{"formula": "Mg₂Fe₃Ga", "sg": "R3̄m, No. 166", "xc": "SevenNet-l3i5 (machine-learned potential)", "volume [Å³ per atom]": 14.6}
{"formula": "UO2Br", "sg": "Cmcm", "case": "+1.6% uniaxial strain along [100]", "xc": "MACE-MPA-0+D3(BJ) (machine-learned potential)", "volume [Å³ per atom]": 20.8, "observed": "unstrained UO2Br (Cmcm): volume 20.63 Å³/atom (diffraction)"}
{"formula": "Ba₂Rh₂Zn", "sg": "R3̄m, No. 166", "case": "(101̄0) biaxial strain, ε = +0.8%", "xc": "GGA-PBEsol", "volume [Å³ per atom]": 32.4}
{"formula": "Ti₂Cu₆B", "sg": "Fm3̄m, No. 225", "xc": "PET-OMat-S (machine-learned potential)", "volume [Å³ per atom]": 12.6}